Calculated properties

We ran PET-OMat-S+D3(BJ) (machine-learned potential) on C3H5N3O8 (Cmc21) and found that its atomic volume is 10 Å^3/atom. As measured, it has a volume of 10.48 Å³/atom (293 K, diffraction). We ran AM05 on Mg5RhZn (P4/mmm) and found that its atomic volume is 20 Å^3/atom. We ran rev-vdW-DF2 on In2B4PSb5 (P3m1) and found that its atomic volume is 22 Å^3/atom. When Cd3SbBr3 (Pm-3m) (-2.4% biaxial strain in the (111) plane) is calculated with DFT-r2SCAN, the atomic volume is 28 Å^3/atom. We ran rVV10 on NiTa2Se6 (C2/m) and found that its atomic volume is 23 Å^3/atom. We ran DFT-r2SCAN on Ba3CaLa2N4 (Pm) (at 4.5 GPa) and found that its atomic volume is 23 Å^3/atom. We ran MS2 on TiAl8 (I4/mmm) and found that its atomic volume is 16 Å^3/atom. When YPdGa (P-62m) ((0001) in-plane biaxial strain of -2.4%) is calculated with DFT-r2SCAN, the atomic volume is 19 Å^3/atom. When Ru7Co (Fm-3m) is calculated with optB86b-vdW, the atomic volume is 13 Å^3/atom. We ran MEAM (force field) on MnFe4 (C2/m) and found that its atomic volume is 12 Å^3/atom. When ordered Mg0.5Cd0.5 (R-3m) is calculated with MACE-MPA-0 (machine-learned potential), the atomic volume is 23 Å^3/atom. In experiments on Mg0.5Cd0.5 (Pmma), the volume is 21.31 Å³/atom (diffraction). When TiZrO4 (C2/m) (-3% uniaxial strain along [001]) is calculated with PET-OMat-S (machine-learned potential), the atomic volume is 13 Å^3/atom. When Mn3Fe2Ni2 (Imm2) (at 20 GPa) is calculated with DFT-PBEsol (remark: doubtful), the atomic volume is 10 Å^3/atom. We ran optPBE-vdW on HfSn4S4Se6 (P3m1) and found that its atomic volume is 26 Å^3/atom. We ran DFT (LDA) on Ga4NP2As (Pmm2) and found that its atomic volume is 18 Å^3/atom. We ran DFT-HSE06 on Pd8Sn2Bi (C2/m) (uniaxial strain ∥ [100]: -0.8%) and found that its atomic volume is 17 Å^3/atom. We ran DFT-HSE06 on L10 VIr (P4/mmm) and found that its atomic volume is 13 Å^3/atom. In experiments on VIr (P4/mmm), the volume is 14.00 Å³/atom (diffraction). We ran DFT-r2SCAN on ZnPt4Ni2Pd2 (Imm2) and found that its atomic volume is 14 Å^3/atom. When Sr2OTe (P4/nmm) (2 GPa) is calculated with PET-OMAD-S+D3(BJ) (machine-learned potential), the atomic volume is 24 Å^3/atom. When ordered TiSe1.5Te0.5 (P3m1) is calculated with r2SCAN+rVV10, the atomic volume is 24 Å^3/atom. When SrB2PbO6 (R-3) is calculated with MACE-MPA-0 (machine-learned potential), the atomic volume is 13 Å^3/atom. When Mg2Pd5P2 (P4/mmm) is calculated with r2SCAN+rVV10, the atomic volume is 15 Å^3/atom. When Rh8Au (I4/mmm) is calculated with DFT-PBEsol, the atomic volume is 14 Å^3/atom. When PdSn4 (Ccce) ((001) in-plane biaxial strain of +3%) is calculated with PET-OMAD-S (machine-learned potential), the atomic volume is 24 Å^3/atom. When unstrained PdSn4 (Ccce) is measured, the volume is 23.55 Å³/atom (diffraction). When Pd2Pb (P63/mmc) ((0001) in-plane biaxial strain of +2%) is calculated with EAM (force field), the atomic volume is 20 Å^3/atom. When Ag9Cu (Pmmm) is calculated with r2SCAN+SOC, the atomic volume is 17 Å^3/atom. When Mg3SnSi2O8 (C2/m) ((100) in-plane biaxial strain of +1%) is calculated with SevenNet-0 (machine-learned potential), the atomic volume is 13 Å^3/atom. When ZnAs2 (P-3m1) is calculated with PET-OMat-S (machine-learned potential), the atomic volume is 20 Å^3/atom. In the lab, ZnAs2 (P21/c) shows a volume of 23.29 Å³/atom (diffraction). When ZrPdCuIn (F-43m) is calculated with PET-OMat-S (machine-learned potential), the atomic volume is 17 Å^3/atom. When Hf2Ni3CuGa2 (P3m1) (+0.75% uniaxial strain along [0001]) is calculated with DFT-PBEsol, the atomic volume is 14 Å^3/atom. When Cs2RbTaS2Se2 (Fmm2) is calculated with DFT-HSE06, the atomic volume is 39 Å^3/atom. When β-quartz SiO2 (uniaxial strain ∥ [0001]: -0.8%) is calculated with DFT-r2SCAN, the atomic volume is 14 Å^3/atom. In experiments on unstrained SiO2 (P6222), the volume is 13.23 Å³/atom (diffraction).